Calculated properties

## tungstenite (tungsten(IV) sulfide) [No. 194]
HSE06@PBE results
computed energy gap: 1.50 eV
measured: band gap 1.35 eV (2H, single crystal, 300 K, indirect, optical absorption)

## CoCrO4 (cobaltous chromate) [No. 62]
r2SCAN meta-GGA results
net spin moment: 0.50 μ_B/atom

## copper(II) aluminate spinel
r2SCAN+D3(BJ) results
net spin moment: 0.14 μ_B/atom

## Li2MgSnGe2 [No. 160]
PET-MAD-S 1.6 (machine-learned potential) results
atomic volume: 21.1 Å³/atom

## MnNi3B2C2 [No. 187]
DFT (PBE) results
remark: doubtful
largest local magnetic moment (spin contribution): 0.735 Bohr magnetons

## AlPb2NbO6 [No. 25]
SevenNet-l3i5 (machine-learned potential) results
frequency of the lowest Γ-point optical mode (negative values denote imaginary frequencies): -35.03 cm⁻¹

## half-Heusler NbCoSb, biaxially strained by +2.4% in the (001) plane, cell otherwise fixed
r2SCAN meta-GGA results
remark: without LO-TO splitting
highest phonon wavenumber at q = 0 (without LO–TO splitting): 206 cm⁻¹

## PrNi2Si2 [No. 139]
PET-OMat-S (machine-learned potential) results
atomic volume: 16.0 Å³/atom
measured: volume 15.77 Å³/atom (diffraction)

## rock-salt TaC [Fm-3m]
DFT-LDA results
density of states within about 0.2 eV of the Fermi energy: 0.308 states/eV per atom
average electron speed at the Fermi level: 9.682 10⁵ m/s
G_VRH: 239.1 GPa
Hill-averaged Young's modulus: 587.2 GPa
elastic stiffness coefficient c11: 813.0 GPa
elastic stiffness coefficient c12: 133.7 GPa
measured: shear modulus 220 GPa (B1, 300 K), Young's modulus 487 GPa (nanoindentation), C11 595 GPa (B1, single crystal, ultrasonics), C12 150 GPa (B1, single crystal, neutron data)

## CuAlTe2 (copper aluminium ditelluride) [No. 156], (0001)-plane biaxial strain: -0.5%
DFT-LDA results
atomic volume: 25.9 Å³/atom

## Na2LiVO3 [Pnnm]
PBE+U results
atomic volume: 13.5 Å³/atom

## MgCd2Zn3O6 [No. 8], at p = 10 GPa
PET-OMat-S+D3(BJ) (machine-learned potential) results
atomic volume: 12.5 Å³/atom